Simulation summary

[DFT-PBEsol] MgZn2SeTe2 in Imm2: calculated minimum direct band gap = 1.527 eV
[hybrid DFT (HSE06)] tetragonal InAgGeSe₄ in No. 82, +1.5% uniaxial strain along [001]: calculated minimum direct band gap = 1.886 eV, E_strain = 0.519 meV atom⁻¹, σ_uniaxial (tensile > 0) = 0.421 GPa
[HISS] rhombohedral Mg₃Cd₂S₂Te₃ in No. 160, +1% biaxial strain in the (0001) plane: calculated minimum direct band gap = 1.872 eV, E_strain = 1.504 meV atom⁻¹, ⟨σ∥⟩ (tension positive) = 0.803 GPa
[DFT (LDA)] NaN3 in C2/m: calculated minimum direct band gap = 4.282 eV
[HISS+SOC] trigonal InCu₂LaO₄ in No. 164: calculated minimum direct band gap = 3.296 eV, orientationally averaged effective hole mass (harmonic average) = 2.613 m0, Hill-averaged shear modulus GH = 27.95 GPa, VRH-averaged elastic modulus E = 77.99 GPa, stiffness matrix element C11 = 158.3 GPa, stiffness matrix element C12 = 90.36 GPa
[HSEsol] 2H-WSe2 in P63/mmc, +3% uniaxial strain along [11-20]: calculated minimum direct band gap = 1.749 eV; vs observed: unstrained WSe2 (P63/mmc): smallest direct gap = 1.62 eV (300 K, piezoreflectance)
[hybrid DFT (HSE06)] MgZn5O6 in P-3m1, at 6 GPa: calculated minimum direct band gap = 3.307 eV
[r²SCAN0] gallium antimonide (GaSb): calculated minimum direct band gap = 1.825 eV; vs observed: band gap = 0.72 eV (zinc blende, 300 K, optical absorption)